DFT results

| formula | space group | case | method | remark | volume [Å³/atom] | lab value |
|---|---|---|---|---|---|---|
| GeSi₂O₆ | C2, No. 5 | - | DFT-PBEsol | - | 13.1 | - |
| intermetallic MnCoIn₂ | Fm-3m, No. 225 | at 3 gigapascals | DFT-PBE | - | 16.1 | - |
| ordered Al₀.₅Ga₀.₅As | F-43m, No. 216 | - | GFN1-xTB (tight binding) | - | 22.8 | - |
| CaPbZrTiO6 | P4mm | - | DFT-PBEsol | - | 13.0 | - |
| manganese phosphide (Mn₂P) | P-62m, No. 189 | ferromagnetically ordered | DFT-PBEsol | - | 11.1 | Mn2P (P-62m): volume 12.26 Å³/atom (diffraction) |
| Sn2GeTe3 | P-3m1 | - | DFT-r2SCAN | - | 30.3 | - |
| TiSiO₄ | P2/c, No. 13 | at 8 gigapascals | MS2 | - | 9.6 | - |
| intermetallic SrAl₂Ga₂ | P-3m1, No. 164 | - | DFT-r2SCAN | - | 24.0 | - |
| niobium manganese silicide (NbMnSi) | P-62m, No. 189 | -1.5% equibiaxial strain in (0001) | DFT-PBEsol | - | 13.3 | unstrained NbMnSi (P-62m): volume 14.07 Å³/atom (diffraction) |
| RbPbF3 | Pm-3m | at 2 GPa | DFT (LDA) | - | 19.9 | - |
| KBe2BO3F2 | R32 | started as R32 | SevenNet-0 (machine-learned potential) | - | 12.3 | volume 11.78 Å³/atom (diffraction) |
| Mn4SeTe3 | P4mm | +1% biaxial strain in the (001) plane | rev-vdW-DF2 | - | 25.1 | - |
| NaAuH₂O₂ | Pm, No. 6 | - | DFT-PBEsol | - | 10.8 | - |
| Ni2Al | P-3m1 | - | r²SCAN+rVV10 | - | 11.1 | - |
| Nb₄P₂O | P-6m2, No. 187 | - | DFT-r2SCAN | - | 15.7 | - |
| LaNi2Ge2 | I4/mmm | - | DFT-PBEsol | - | 16.9 | - |
| barium hafnium oxide (BaHf₂O₅) | C2/m, No. 12 | [010] axis strained uniaxially by +1.5% | DFT-PBEsol | - | 14.7 | - |
| TlAlPAs | P3m1, No. 156 | - | DFT-PBE | - | 25.9 | - |
| intermetallic TiV₂ | Fd-3m, No. 227 | - | PET-OMat-S (machine-learned potential) | - | 15.0 | - |
| magnesium zinc oxide (MgZn₂O₃) | Pmm2, No. 25 | - | DFT-r2SCAN | - | 11.8 | - |
| molybdenum chromium silicide (MoCrSi₂) | P2₁, No. 4 | - | PET-OMat-S (machine-learned potential) | - | 13.4 | - |
| tungsten oxide (WO₃) | Im-3, No. 204 | - | PET-OMat-S (machine-learned potential) | - | 14.3 | WO3 (P21/c): volume 13.24 Å³/atom (diffraction) |
| PdFe3 | C2/m | - | DFT-PBE | not the ground state | 12.5 | PdFe3 (Pm-3m): volume 13.91 Å³/atom (diffraction) |
| intermetallic NbMnCoAl | F-43m, No. 216 | -0.5% equibiaxial strain in (001) | PW91 | - | 13.0 | - |